Crystal	Symmetry	System	Theory	Remark	Result	observed
Pd4Al3Ga3	Pc	-	r2SCAN meta-GGA	-	E_form -0.67 eV/atom	-
GeH2ClI	Pna21	at 4 GPa	HSE06+D3	-	calculated band-gap energy 4.29 eV	-
In₂O₃	C2/m, #12	external pressure of 5 GPa	r2SCAN meta-GGA	-	mean atomic volume 12.0 Å3/atom	In2O3 (R-3c) at ambient pressure: volume 12.61 Å³/atom (diffraction)
Ba₂AlGeP	P2₁/m, #11	-	SG4	without LO-TO splitting	ω_max(Γ) 451 1/cm	-
TaRu₂Al₅	I4/mmm, #139	-	r2SCAN meta-GGA	-	calculated density 7.258 g/cc; mean nearest-neighbour distance 2.557 angstrom; lattice parameter a 4.125 angstrom; lattice constant c 13.93 angstrom; Ru-site bond length averaged over the 12 nearest neighbours 2.670 angstrom	-
TiAgAl₃	P3m1, #156	-	DFT (PBEsol)	-	reflectance R at λ = 589 nm 42.51 %; real refractive index (589 nm) 2.989; extinction coefficient κ (λ = 589 nm) 2.210; real refractive index (193 nm) 0.727; extinction coefficient κ (λ = 193 nm) 2.228	-
Ga4Ge4Te3S	Pm	-	r2SCAN+D3(BJ)	-	lattice parameter a 6.879 angstrom; b-axis lattice constant 3.988 angstrom; lattice constant c 11.79 angstrom; calculated density 5.149 g/cc; mean nearest-neighbour distance 2.468 angstrom; conventional-cell β 101.1 °	-
CuSbF₆	R3̄, #148	-	vdW-DF-cx	-	calculated band-gap energy 0.00 eV	-
Co3P	I-4	on the lattice of Mn3P	HSE06 hybrid DFT	-	net magnetic moment μ 1.02 μB per atom	-
PbHg2SSe2	P3m1	-	HSE06 hybrid DFT	-	mean density of states in a window of roughly ±0.2 eV centred on E_F 0.092 states/eV per atom	-
SrLi₂Pt	Cmcm, #63	-	HSE06 hybrid DFT	-	bulk modulus B 32 GPa	-
fluorite-type SrCl₂	-	-	evGW0@r2SCAN	-	calculated min. direct gap 8.607 eV	band gap 7.5 eV (Cl K and L2)
TiMnPd₆	P4/mmm, #123	external pressure of 10 GPa	DFT-LDA	-	net magnetic moment μ 0.51 μB per atom	-
Sc₃YN₂	P6₃/mmc, #194	under biaxial strain of +2.4% in the (0001) plane	DFT (PBEsol)	-	mean atomic volume 17.0 Å3/atom	-
W3Pb	Pm-3n	-	r2SCAN meta-GGA	-	reflectance R at λ = 589 nm 55.03 %; real refractive index (589 nm) 4.560; real refractive index (193 nm) 1.859; extinction coefficient κ (λ = 193 nm) 2.358	-
NbMoPt₆	P4/mmm, #123	under biaxial strain of -1.5% in the (001) plane	LDA (VWN)	-	mean density of states in a window of roughly ±0.2 eV centred on E_F 1.402 states/eV per atom; spin polarisation near the Fermi level 5.85 %; largest local spin magnetic moment μ_spin 0.460 Bohr magnetons	-
C14H12O8S4	P-1	+2.4% uniaxial strain along [100]	HSE06+D3(BJ)	-	calculated band-gap energy 1.67 eV	-
C₈H₆N₂O₂S₄	P1̄, #2	-	HSE06+D3(BJ)	-	calculated min. direct gap 1.984 eV	-
In₇P₅As₂	I4̄m2, #119	under biaxial strain of +3% in the (100) plane	r2SCAN meta-GGA	-	strain energy per atom 18.57 meV per atom; average of the two in-plane principal stresses (tension taken as positive) 3.653 GPa	-
Sr₂SiO₄	I4/mmm, #139	-	revTPSS	-	E_form -2.91 eV/atom	Sr2SiO4 (phase not stated): formation enthalpy -2305 kJ/mol
Sr₃SiSe	Imma, #74	-	r2SCAN meta-GGA	-	calculated band-gap energy 0.55 eV	-
2H-ScCuO₂	-	uniaxial strain ε = +1.5% along [0001]	HSE06 hybrid DFT	-	average lateral strain -0.455 %	-
InGaO₃	P6₁, #169	uniaxial strain ε = -2% along [0001]	PET-MAD-S 1.6 (machine-learned potential)	-	strain energy per atom 1.561 meV per atom; uniaxial stress (tension positive) -1.528 GPa	-
Co₃Cu₃Al₂	Amm2, #38	-	vdW-DF2	-	net magnetic moment μ 0.31 μB per atom	-